Crystal & Symmetry & Theory & Result & measured \\
\hline
WZn$_4$O$_7$ & F-43m & LDA & Poisson's ratio (Hill average) 0.401; longitudinal speed of sound in a polycrystal 6.011 km/s; transverse speed of sound in a polycrystal 2.441 km/s; elastic Debye temperature 353.6 K & - \\
CuLi$_3$ & Pm-3m & PBEsol & Poisson's ratio (Hill average) 0.307; longitudinal speed of sound in a polycrystal 4.330 km/s; transverse speed of sound in a polycrystal 2.283 km/s; elastic Debye temperature 309.9 K & - \\
AuLi$_3$O & Pm-3m & PBEsol & Poisson's ratio (Hill average) 0.236; longitudinal speed of sound in a polycrystal 4.016 km/s; transverse speed of sound in a polycrystal 2.361 km/s; elastic Debye temperature 341.2 K & - \\
cuprite Cu$_2$O & - & PBEsol & Poisson's ratio (Hill average) 0.491; longitudinal speed of sound in a polycrystal 4.714 km/s; transverse speed of sound in a polycrystal 0.633 km/s; elastic Debye temperature 92.57 K & Poisson's ratio = 0.454 (single crystal, ultrasonic), longitudinal speed of sound = 4.5 km/s (single crystal), Debye temperature = 188 K \\
cubic GeTiO$_3$ & - & PBE & Poisson's ratio (Hill average) 0.300; longitudinal speed of sound in a polycrystal 7.814 km/s; transverse speed of sound in a polycrystal 4.174 km/s; elastic Debye temperature 612.0 K & - \\
zinc-blende AlP & F-43m & AM05 & Poisson's ratio (Hill average) 0.267; Vickers hardness (empirical estimate) 6.960 GPa; longitudinal speed of sound in a polycrystal 7.897 km/s; transverse speed of sound in a polycrystal 4.450 km/s; elastic Debye temperature 537.0 K & Knoop hardness = 500 kgf/mm², or 4.9 GPa (zincblende, 300 K), Debye temperature = 687 K (300 K) \\
Ca3GeAs & Pm-3m & MS2 & Poisson's ratio (Hill average) 0.238; longitudinal speed of sound in a polycrystal 4.810 km/s; transverse speed of sound in a polycrystal 2.818 km/s; elastic Debye temperature 290.8 K & - \\
ordered Sn$_{0.125}$Si$_{0.375}$Ge$_{0.5}$ & P-43m & PBE & Poisson's ratio (Hill average) 0.203; Vickers hardness (empirical estimate) 7.219 GPa; longitudinal speed of sound in a polycrystal 5.468 km/s; transverse speed of sound in a polycrystal 3.338 km/s; elastic Debye temperature 381.1 K & - \\